DFT results

Ge5Si4C [#44], -3% (001) biaxial strain by DFT-PBEsol => calculated energy band gap 0.0 eV
FeSi-type RhSn by PBEsol+DMFT => calculated energy band gap 0.0 eV
zircon LuVO4, -1.5% (001) biaxial strain by hybrid DFT (HSE06) => calculated energy band gap 4.5 eV; vs measured: unstrained LuVO4 (I41/amd): band gap = 3.8 eV (single crystal)
HfNb3In2 [#1], -3% (001) biaxial strain by hybrid DFT (HSE06) => calculated energy band gap 0.0 eV
C6H10Br2HgN2S4 [P-1], at 3 GPa by HSE06+D3 => calculated energy band gap 3.9 eV
YRhH6 [#166], -3% strain applied along the [0001] axis by DFT-PBEsol => calculated energy band gap 1.0 eV
CsDyO2 [#166], fixed RbDyO2 cell by PBEsol+SOC => calculated energy band gap 0.0 eV
Sb2S2Se [#160] by HSE06+D3(BJ) => calculated energy band gap 0.5 eV; vs measured: Sb2S2Se (alloy, Pnma): band gap = 1.42 eV (film, optical transmission)
AuIn2AsS2 [#119] by B3LYP => calculated energy band gap 0.3 eV
Y4Al5Zn [#38], +1% strain applied along the [100] axis by HSEsol => calculated energy band gap 0.0 eV
NaMnBi [#129] by hybrid DFT (HSE06) => calculated energy band gap 1.2 eV
Pb5HgSe6 [#12], -1.5% (001) biaxial strain by vdW-DF => calculated energy band gap 0.5 eV
Ta2GaSe2 [#166], +0.75% (0001) biaxial strain by r2SCAN+D3(BJ) => calculated energy band gap 0.0 eV
TaVTi2Se8 [#2] by DFT (r2SCAN) => calculated energy band gap 0.0 eV
HfSnPt2S8 [#10], -2% (001) biaxial strain by rVV10 => calculated energy band gap 0.0 eV
CBrAs [#160], -1% (0001) biaxial strain by r2SCANh => calculated energy band gap 3.9 eV
BaCaSc4O8 [#216] by GW (G0W0@r2SCAN) => calculated energy band gap 5.6 eV
Ta3NbSn2O12 [#1] by hybrid DFT (HSE06) => calculated energy band gap 2.9 eV
LaVO4 [I41/a] by hybrid DFT (HSE06) => calculated energy band gap 4.8 eV; vs measured: LaVO4 (monoclinic monazite, P21/c): band gap = 3.5 eV (powder)
SnGe4Se5 [Immm], +1% uniaxial strain along [001] by DFT (r2SCAN) => calculated energy band gap 0.0 eV
Mo3Ru4Co [#35] by hybrid DFT (HSE06) => calculated energy band gap 0.0 eV
MnF3 [#221], AFM stacking of FM (110) layers by DFT-PBEsol => calculated energy band gap 0.0 eV
CuSn2Bi [#11] by DFT-PBEsol => calculated energy band gap 0.0 eV
MnFeCo2Pt6 [#11] by hybrid DFT (HSE06) (remark: not the ground state) => calculated energy band gap 0.0 eV
SrTi3O7 [P21/m], +2% uniaxial strain along [100] by r2SCANh => calculated energy band gap 3.7 eV
TaS [#109] by HSE12s => calculated energy band gap 0.0 eV
Sc4C3 [I-43d], +0.5% biaxial strain in the (001) plane by MS2 => calculated energy band gap 0.6 eV
Mg2Hg2S3Te [#47] by TM => calculated energy band gap 0.0 eV
LaY3Hf4O14 [#166], -1% (0001) biaxial strain by TPSSh => calculated energy band gap 4.6 eV
GaAs5 [Cc], at 8 GPa by HSE06+D3(BJ) => calculated energy band gap 0.0 eV
ZrZnPbAl [#47], -0.8% (001) biaxial strain by LDA (VWN) => calculated energy band gap 0.0 eV
BeTiIrGa [F-43m] by r2SCAN0 => calculated energy band gap 1.9 eV